vdW-DF3-opt2 run on PbAlO(BO3) (Pnma) finished: volume = 11.5 Å³ per atom [lab value: volume 11.33 Å³/atom (diffraction)]
LAK run on cesium bismuth telluride (C2/m) finished: volume = 41.3 Å³ per atom [lab value: volume 36.49 Å³/atom (293 K, diffraction)]
DFT-r2SCAN run on KZn4(BO3)3 (P2/c) finished: volume = 12.7 Å³ per atom [lab value: volume 12.70 Å³/atom (diffraction)]
DFT (LDA) run on CsBi3Se5 (Pnma) finished: volume = 30.7 Å³ per atom [lab value: volume 32.86 Å³/atom (293 K, diffraction)]
OFR2 run on AuTeI (P2₁/c) finished: volume = 33.1 Å³ per atom [lab value: volume 32.36 Å³/atom (diffraction)]
revPBE+D3 run on body-centered cubic molybdenum finished: volume = 15.1 Å³ per atom [lab value: volume 15.58 Å³/atom (diffraction)]
HSE06+D3 run on zero-dimensional perovskite tetracesium lead hexabromide (R3̄c) finished: volume = 41.0 Å³ per atom [lab value: volume 42.74 Å³/atom (293 K, diffraction)]
DFT-r2SCAN run on Ni2NbAl (Fm-3m) finished: volume = 13.2 Å³ per atom
DFT-r2SCAN run on DyVO4 (I41/amd) finished: volume = 13.3 Å³ per atom [lab value: volume 13.42 Å³/atom (diffraction)]
revPBE+D3 run on tetravanadium heptoxide (P1̄) finished: volume = 10.0 Å³ per atom [lab value: volume 10.04 Å³/atom (diffraction)]
revPBE+D3 run on holmium orthoferrite (Pnma) finished: volume = 11.2 Å³ per atom [lab value: volume 11.22 Å³/atom (diffraction)]
revPBE run on W₅B₂₁ (P6₃/m) finished: volume = 8.7 Å³ per atom